Calculated properties

1. InScNP (P3m1): WC mean atomic volume 19.1 Å3/atom
2. Co4GeSi3 (R3, rhombohedral): GFN1-xTB (tight binding) mean atomic volume 11.6 Å3/atom
3. HgZnS2 (P3m1): PW91 mean atomic volume 23.1 Å3/atom
4. Ti3VSi4 (Pm, monoclinic), pressure: 10 GPa: PBE mean atomic volume 13.7 Å3/atom
5. InGaN2 (P3m1, trigonal): PET-OMat-S (machine-learned potential) mean atomic volume 13.9 Å3/atom
6. In2PAs (P-4m2): PET-OMAD-S (machine-learned potential) mean atomic volume 26.8 Å3/atom
7. TaRu (P4/mmm): LDA mean atomic volume 15.2 Å3/atom [measured: volume 15.79 Å³/atom (diffraction)]
8. Ca6ZrO8 (Fm-3m): PBE mean atomic volume 14.8 Å3/atom